Q: What does SevenNet-l3i5 (machine-learned potential) give for rock-salt GeS [Fm-3m]?
A: The average volume per atom is 20.2 Å^3/atom.
As measured, GeS (Pnma) has a volume of 20.48 Å³/atom (diffraction).

Q: What does HSE06@PBE give for the cesium lithium zinc fluoride CsLiZnF4 [P4/mmm] (at 4 GPa)?
A: The calculated direct band gap is 7.762 eV.

Task: estimate the r2SCAN result for gallium phosphate [I-4].
Answer: average volume per atom 14.9 Å^3/atom
As measured, GaPO4 (P3121) has a volume of 12.74 Å³/atom (293 K, diffraction).

Q: What does PET-OMAD-S+D3(BJ) (machine-learned potential) give for 1T-tin diselenide [P-3m1] (+2.4% biaxial strain in the (0001) plane) (remark: doubtful: it relaxed to a cell whose proportions differ from the given one's by over 8%)?
A: The lowest ω_opt(Γ) (< 0 if imaginary) is 145.9 1/cm.

Q: What does SCAN give for SnAl2 intermetallic [P-3m1] (remark: doubtful: it includes the strain energy of another functional's geometry)?
A: The ΔE_f is 0.21 eV/atom.

Q: What does GW (G₀W₀@PBE) give for rock salt lead telluride [Fm-3m] (+2.4% biaxial strain in the (111) plane, other dimensions held)?
A: The calculated band gap E_g is 0.85 eV.
As measured, unstrained PbTe (NaCl type, Fm-3m) has a band gap of 0.29 eV (at L).

Task: estimate the PET-OMat-S (machine-learned potential) result for CoPt2Ni9 [Cmmm].
Answer: average volume per atom 11.7 Å^3/atom

Task: estimate the PBE+D3(BJ) result for AuCu2I3 [P3m1] (+1.2% uniaxial strain along [11-20]) (remark: doubtful: the differences between the cells may be largely numerical noise or rounding).
Answer: m_h* (harmonic average over directions) 0.354 m_e

Q: What does PBE give for the barium zirconium tin oxide Ba2ZrSnO6 [Fm-3m] (at 5 GPa)?
A: The mean electronic dielectric constant ε_∞ is 4.646, the zero-frequency electronic refractive index (directional average) is 2.155 and the optical birefringence (extraordinary minus ordinary) is 0.000.

Q: What does r2SCAN give for ordered CdTe0.75Se0.25 [P-43m] (remark: doubtful)?
A: The average volume per atom is 33.6 Å^3/atom.

Q: What does PBEsol give for tungsten mononitride [P63mc]?
A: The mass density is 14.23 g/cc, the avg. NN distance r_NN is 1.987 Å, the unit-cell parameter a is 2.887 Å, the lattice parameter c is 6.399 Å and the minimum distance from W to any other atom is 1.987 Å.
Experimentally, WN (phase not stated) has a density of 15940 kg/m³.

Q: What does r2SCAN give for Ru7B3 [P63mc] (+2% biaxial strain in the (10-10) plane, other dimensions held)?
A: The avg. NN distance r_NN is 2.149 Å, the d_min(Ru–first shell) is 2.134 Å and the longest Ru–X distance (X = first-shell neighbor) is 2.245 Å.

Q: What does MACE-MPA-0 (machine-learned potential) give for LuYTa2O8 [P2]?
A: The lowest ω_opt(Γ) (< 0 if imaginary) is 58.01 1/cm.

Task: estimate the HSE06@PBE result for Al2PAs [P3m1] (+3% uniaxial strain along [0001]).
Answer: calculated band gap E_g 1.78 eV

Task: estimate the PBEsol result for α-gallium(III) oxide (+1.5% uniaxial strain along [1-100], other dimensions held) (remark: doubtful).
Answer: m_h* (harmonic average over directions) 1.387 m_e

Q: What does PBEsol give for rock salt lithium hydride (-2% biaxial strain in the (001) plane)?
A: The average volume per atom is 7.6 Å^3/atom.
When unstrained LiH (Fm-3m) is measured, the volume is 8.45 Å³/atom (diffraction).

Q: What does r2SCAN give for cubic Laves phase Zn2Hf?
A: The average volume per atom is 16.1 Å^3/atom.
Experiment gives Zn2Hf (Fd-3m) a volume of 16.34 Å³/atom (diffraction).

Task: estimate the PBE result for Ga2Tl2SeTe3 [Fmm2] (remark: doubtful: the gap is so narrow that the bands may be inverted).
Answer: m_h* (harmonic average over directions) 0.356 m_e

Task: estimate the MACE-MPA-0 (machine-learned potential) result for Hf2GeSiO8 [C2].
Answer: average volume per atom 21.9 Å^3/atom

Q: What does r2SCAN give for MgPt [P213]?
A: The average volume per atom is 16.0 Å^3/atom.

Task: estimate the PET-MAD-S 1.6 (machine-learned potential) result for ZrHfSiGe [Pm].
Answer: ΔE_f -0.84 eV/atom

Task: estimate the WC result for PbGeCSi [Pm] (remark: doubtful: it includes the strain energy of another functional's geometry).
Answer: ΔE_f 0.57 eV/atom

Q: What does PBE give for ZrGe3O8 [Cmmm] (on the lattice of ZrTi3O8)?
A: The calculated band gap E_g is 1.06 eV.

Task: estimate the PBEsol result for Co2LiS2O2 [Cm].
Answer: average volume per atom 11.7 Å^3/atom

Q: What does PBE give for the vanadium indium nitride V3InN4 [Pm-3m] (remark: not the ground state; doubtful)?
A: The c11 is 381.1 GPa, the Poisson's ratio (Voigt–Reuss–Hill average) is 0.282 and the aggregate compressional wave velocity V_P is 7.495 km/s.

Q: What does SevenNet-0 (machine-learned potential) give for FeIrPtNi intermetallic [P2/m] (remark: not the ground state)?
A: The incompressibility is 252 GPa.

Q: What does r2SCAN give for Ni3Au3Sn2 intermetallic [Pm] (+1% biaxial strain in the (001) plane) (remark: doubtful: the average over energy may be far from the value at the Fermi level itself, and can even change the other way)?
A: The electronic DOS in a window of about ±0.2 eV centered on the Fermi energy is 0.483 states/eV per atom.

Task: estimate the PBE result for RbK2Mn2F7 [I4/mmm] (remark: not the ground state).
Answer: m_h* (harmonic average over directions) 1.248 m_e and maximum site-projected spin moment 4.156 μ_B

Q: What does rSCAN give for wurtzite GaN [P63mc] (+0.5% biaxial strain in the (0001) plane)?
A: The strain energy is 0.718 meV/atom and the ⟨σ_∥⟩ (tension positive) is 2.309 GPa.

Task: estimate the PBEsol result for CO2 [C2] (-4.5% biaxial strain in the (001) plane, other dimensions held) (remark: doubtful).
Answer: m_h* (harmonic average over directions) 3.323 m_e and strain energy 43.78 meV/atom

Task: estimate the PBE result for Sn3C2Ge [I-4m2] (+1.5% uniaxial strain along [110], other dimensions held).
Answer: strain energy 1.639 meV/atom and longitudinal stress in uniaxial tension (+) or compression (−) 2.000 GPa

Q: What does AM05 give for Be2Zn3S3Se2 [R3m] (-2.25% biaxial strain in the (0001) plane)?
A: The average volume per atom is 17.8 Å^3/atom.